{"compound": "In4Al3As2Sb5", "space_group": "R3m", "system": "+2% uniaxial strain along [0001]", "method": "HSE06", "volume [Å^3/atom]": 31.0}
{"compound": "ZrTeS4", "space_group": "P2/m", "method": "optB88-vdW", "volume [Å^3/atom]": 23.8}
{"compound": "Mg2Y2AgAu3", "space_group": "I4mm", "method": "LDA", "volume [Å^3/atom]": 19.4}
{"compound": "KAgAu2Se2", "space_group": "C2/m", "method": "optB88-vdW", "volume [Å^3/atom]": 28.3}
{"compound": "Cs2Sn2O3", "space_group": "R-3m", "method": "r²SCAN0", "volume [Å^3/atom]": 25.7, "measured": "Cs2Sn2O3 (Pnma): volume 26.63 Å³/atom (diffraction)"}
{"compound": "MgCdIn", "space_group": "F-43m", "method": "HSE06", "volume [Å^3/atom]": 25.5}
{"compound": "CaPbCdO2ICl", "space_group": "Cm", "method": "PBEsol", "volume [Å^3/atom]": 22.5}
{"compound": "HfTa2C2", "space_group": "Immm", "method": "MS-B86bl", "volume [Å^3/atom]": 13.6}
{"compound": "zinc blende AlSb", "system": "-0.75% biaxial strain in the (110) plane", "method": "AM05", "volume [Å^3/atom]": 29.0, "measured": "unstrained AlSb (F-43m): volume 28.86 Å³/atom (diffraction)"}
{"compound": "Ti5MoN6", "space_group": "P-62m", "method": "r²SCAN", "volume [Å^3/atom]": 9.7}
{"compound": "TiNiGa", "space_group": "P-62m", "system": "+1% biaxial strain in the (10-10) plane", "method": "PBEsol", "volume [Å^3/atom]": 13.6, "measured": "unstrained TiNiGa (P-62m): volume 14.08 Å³/atom (diffraction)"}
{"compound": "Rb2SeBr4", "space_group": "I4/mmm", "method": "PBEsol", "volume [Å^3/atom]": 37.1}
{"compound": "AlCo3Ge2", "space_group": "P6/mmm", "method": "MACE-MPA-0 (machine-learned potential)", "volume [Å^3/atom]": 13.8}
{"compound": "Ti4O", "space_group": "Pm-3m", "method": "MACE-MPA-0 (machine-learned potential)", "volume [Å^3/atom]": 13.8}
{"compound": "CsK3Au2Bi2", "space_group": "Pm", "method": "PBEsol", "volume [Å^3/atom]": 36.4}
{"compound": "SrCa2P2", "space_group": "P-3m1", "method": "LDA", "volume [Å^3/atom]": 26.9}
{"compound": "rutile SnO2", "system": "+1% biaxial strain in the (100) plane", "method": "r²SCAN", "volume [Å^3/atom]": 12.2, "measured": "unstrained SnO2 (P42/mnm): volume 11.91 Å³/atom (diffraction)"}
{"compound": "KRbCrH5", "space_group": "Pmmm", "method": "PBEsol", "remark": "not the ground state", "volume [Å^3/atom]": 16.5}
{"compound": "PVO4", "space_group": "I41/amd", "method": "PBEsol", "volume [Å^3/atom]": 9.7, "measured": "PVO4 (Cmcm): volume 10.65 Å³/atom (diffraction)"}
{"compound": "LiScSTe", "space_group": "P3m1", "method": "PBEsol", "volume [Å^3/atom]": 23.2}
{"compound": "Sr2SeH2", "space_group": "P-3m1", "method": "BEEF-vdW", "volume [Å^3/atom]": 23.3}
{"compound": "Pt2AuZn", "space_group": "Pmm2", "method": "r²SCAN", "volume [Å^3/atom]": 15.4}
{"compound": "ordered Mg0.25Hg0.75S", "space_group": "P-43m", "method": "TM", "volume [Å^3/atom]": 25.0}
{"compound": "Ga2Se2Te", "space_group": "R-3m", "method": "rVV10", "volume [Å^3/atom]": 24.8, "measured": "Ga2Se2Te (I41md): volume 28.26 Å³/atom (diffraction)"}
{"compound": "Ag2In2Se3S", "space_group": "Pm", "system": "+2% uniaxial strain along [010]", "method": "PET-OMat-S (machine-learned potential)", "volume [Å^3/atom]": 28.5}
{"compound": "cubic diamond (C)", "method": "PET-OMAD-S (machine-learned potential)", "volume [Å^3/atom]": 5.6, "measured": "volume 5.67 Å³/atom (293 K, diffraction)"}
{"compound": "CaAlLaGa", "space_group": "F-43m", "method": "PET-OMat-S (machine-learned potential)", "volume [Å^3/atom]": 26.3}
{"compound": "sphalerite-type CdSe", "method": "r²SCAN", "volume [Å^3/atom]": 29.0, "measured": "CdSe (P63mc): volume 28.05 Å³/atom (diffraction)"}
{"compound": "LaYGaGe", "space_group": "Amm2", "method": "SCAN", "volume [Å^3/atom]": 25.2}
{"compound": "Y2SbO2", "space_group": "I4/mmm", "method": "r²SCAN", "volume [Å^3/atom]": 19.6}
{"compound": "Cu2SnCl6", "space_group": "R3", "system": "+1.5% biaxial strain in the (0001) plane", "method": "HSE06+D3(BJ)", "volume [Å^3/atom]": 23.0}
{"compound": "Nb3Rh", "space_group": "Pm-3n", "method": "optB88-vdW", "volume [Å^3/atom]": 17.1, "measured": "volume 16.73 Å³/atom (diffraction)"}